Simulation summary

Calculations on Sc3SiS2 (C2/m) with r2SCAN+rVV10 yield a computed E_gap of 0.00 eV. Experimentally, As2 Rh1 (P21/c) has an optical gap of 1.15 eV (300 K, direct). Calculations on As2 Rh1 (No. 14) with HSE06 hybrid DFT yield a computed E_gap of 0.71 eV. As measured, LiBr (Fm-3m) has an optical gap of 7.2 eV (lowest absorption peak). With HSE06+D3, we obtain for wurtzite LiBr a computed E_gap of 6.35 eV. Calculations on Al1 O4 Ta1 (No. 60) with DD-r2SCANH with spin-orbit coupling yield a computed E_gap of 5.84 eV. With r2SCAN+rVV10, we obtain for In1 K1 Sb4 (No. 62) a computed E_gap of 0.45 eV. Calculations on BaZn2O3 (Cmc21) with HSE06 hybrid DFT yield a computed E_gap of 3.58 eV. When ZrNiSn (F-43m) is measured, the band gap is 0.45 eV (half-Heusler, single crystal, optical reflectivity with Kramers-Kronig analysis). Calculations on ZrNiSn half-Heusler with r2SCANh yield a computed E_gap of 0.89 eV. Calculations on Be1 S4 Zn3 (No. 121) with HSE06 hybrid DFT yield a computed E_gap of 3.92 eV.